{"formula": "Y2NiGaSn5", "sg": "Amm2", "case": "(001) facet, no spin", "xc": "PBEsol", "surface energy γ [J/m2]": 0.93}
{"formula": "CeNiB4", "sg": "I4/mmm", "xc": "r2SCAN+rVV10", "K0 [GPa]": 202}
{"formula": "Ni2GaO4", "sg": "Fd-3m", "xc": "r2SCAN, with faces that a learned potential relaxed and DFT didn't", "nanoparticle formation energy ΔEf at a size of 5 nm, using slab models relaxed only with a machine-learned interatomic potential [eV/atom]": -1.362}
{"formula": "Ir2SbO6", "sg": "C2/m", "case": "(001) facet", "xc": "r2SCAN+rVV10", "surface energy γ [J/m2]": 0.78}
{"formula": "BiCuSe2", "sg": "Pnma", "case": "(001) surface", "xc": "r2SCAN+rVV10", "surface energy γ [J/m2]": 0.33}
{"formula": "Ba5Nb4O15", "sg": "P-3m1", "xc": "an optimally tuned hybrid with spin-orbit coupling", "calculated bandgap [eV]": 4.62, "experimental value": "band gap = 3.78 eV (powder, diffuse reflectance)"}
{"formula": "Nb36PdGa17C18", "sg": "P-6m2", "xc": "r2SCAN", "K0 [GPa]": 188}
{"formula": "LuInO3", "sg": "Ibca", "xc": "r2SCAN", "formation energy [eV/atom]": -2.83}